crystal, space group, case, theory, net spin moment [μ_B/atom], measured
UMn₂Ge₂, I4/mmm, +3.6% biaxial strain parallel to (001), HLE17, 2.10, "UMn2Ge2 (I4/mmm): net moment 1.2 μB/atom (roughly, at a low temperature, by pulsed-field magnetisation, on a single crystal)"
Heusler NbCo₂Al, -, under 2 GPa pressure, r2SCAN meta-GGA, 0.50, NbCo2Al (Fm-3m) at ambient pressure: saturation moment per atom 0.338 μB (at 4.2 or 5 K)
Mn₂Ga₂AlIn, Pmm2, "Pmm2-ordered, unlike-pair fraction 0%", DFT (PBEsol), 0.46, -
Pb₂CrWO₆, Fm3̄m, -1.6% strain applied along the [110] axis, DFT (PBEsol), 0.20, -